Simulation summary

As measured, TiO2 (P42/mnm) has a volume of 10.40 Å³/atom (diffraction). When TiO2 in Pnma is calculated with MACE-MPA-0+D3(BJ) (machine-learned potential), the volume per atom is 17.0 Å^3/atom.